Crystal	Space group	Case	Theory	Remark	Result	expt.
Hg3Se2Te2Zn	Cmm2, no. 35	-	Stillinger-Weber (force field)	-	lowest zone-centre optic mode frequency (negative when imaginary) 51.75 cm⁻¹	-
CoPt3	C2/m, no. 12	+2.4% isotropic strain within the (001) plane	PBEsol+SOC	-	net magnetic moment μ 0.70 Bohr magnetons per atom	unstrained Co0.25Pt0.75 (Pm-3m): saturation moment per atom = 0.7 μB
Cd4SbAs3Br4	Cm	-	r2SCAN+D3(BJ)	doubtful: it relaxed to a cell whose proportions differ from the given one's by over 8%	aggregate shear-wave velocity V_S 1.489 km s⁻¹; Debye temperature (elastic) 156.9 K	-
GeTaY	P4/nmm, no. 129	same cell size and shape as YZrGe	r2SCAN+SOC	-	electronic DOS in a window of about ±0.2 eV centered on the Fermi energy 0.929 states/eV per atom	-
Bi2HfMgO6	R3, no. 146	-	SevenNet-0 (machine-learned potential)	-	volume per atom 13.8 Å³/atom	-
As2Be2GeP2Sn	C2, no. 5	-	HSE06	-	calculated band-gap energy 1.33 eV	-
Cu2MgSeSiTe3	Cm, no. 8	(001) biaxial strain, ε_∥ = +2.25%, ε_⊥ = 0	HSE06	-	calculated band-gap energy 1.51 eV	-
Pd3TiZn2	P4/mmm, no. 123	-	optB86b-vdW	-	electronic DOS in a window of about ±0.2 eV centered on the Fermi energy 0.560 states/eV per atom; spin polarisation near the Fermi level -3.20 %; largest local magnetic moment (spin contribution) 0.247 μB	-
BeTe	R-3m, no. 166	-	mBEEF	-	calculated band-gap energy 2.34 eV	BeTe (zinc blende, F-43m): band gap = 2.8 eV (300 K, indirect, optical reflection)
LuNbO8Si2	I-4m2, no. 119	-	PBEsol	-	volume per atom 10.8 Å³/atom	-
S2Zr	Pbca, no. 61	-	revM06	-	calculated direct gap E_g,dir 3.428 eV	-
LuO6ScY2	P3m1, no. 156	-	HSE06	-	volume per atom 12.7 Å³/atom	-